K2TeS2 in #36, constrained to the Rb2TeS2 lattice
functional: HSE06
calculated minimum direct band gap: 1.938 eV

ordered Si0.1Ge0.9 in #119, uniaxial strain ∥ [110]: -0.8%
functional: LDA
calculated minimum direct band gap: 0.377 eV

Cu2SiS3 in #36, uniaxial strain ∥ [100]: -2%
functional: r²SCAN
calculated minimum direct band gap: 1.699 eV
observed: unstrained Cu2SiS3 (Cc): band gap = 2.56 eV (powder)

PtRuTiHfSb2 in #9, uniaxial strain ∥ [010]: +1.6%
functional: HSE06
calculated minimum direct band gap: 1.632 eV

AlScYN3 in #156, uniaxial strain ∥ [1-100]: +1.6%
functional: HSE06
calculated minimum direct band gap: 2.635 eV

CdAg2I4 in #121, biaxial ε_∥ = +1.2%, (100) plane
functional: HISS
calculated minimum direct band gap: 3.369 eV
strain energy per atom: 0.465 meV atom⁻¹
average in-plane normal stress (+ tensile, − compressive): 0.156 GPa

MoTl2O2S2 in #15, constrained to the K2MoO2S2 lattice
functional: HSE12s
calculated minimum direct band gap: 2.772 eV

B5PAs2Sb2 in Imm2
functional: HSE06
calculated minimum direct band gap: 1.002 eV

In5Al2P4As3 in R3m
functional: MS2
calculated minimum direct band gap: 0.891 eV

ordered In0.25Al0.75Sb in #121, biaxial ε_∥ = +1%, (100) plane
functional: GGA-PBEsol
calculated minimum direct band gap: 0.864 eV

Mg4SSe3 in Pm-3m, -1.5% uniaxial strain along [001]
functional: vdW-DF2
calculated minimum direct band gap: 1.759 eV

SnGe5N8 in F-43m, +1.6% biaxial strain in the (001) plane
functional: HISS
calculated minimum direct band gap: 3.713 eV